Computed values

Calculations on Mn2Te2Se (C2/m, No. 12) with r2SCAN+rVV10 yield a magnetic moment per atom of 0.0 μB per atom.
Calculations on Cu2RhTiO6 (Ibca, No. 73) with r²SCAN yield a magnetic moment per atom of 0.0 μB per atom.
With r²SCAN, we obtain for InTaO (Cm) a magnetic moment per atom of 0.0 μB per atom.
Experiment gives MnFeB2 (alloy, Pnma) a saturation moment per atom of 0.6816 μB (magnetometry). With GGA-PBEsol, we obtain for MnFeB2 (Pmmn, No. 59) (remark: the magnetic order is undecided) a magnetic moment per atom of 0.7 μB per atom.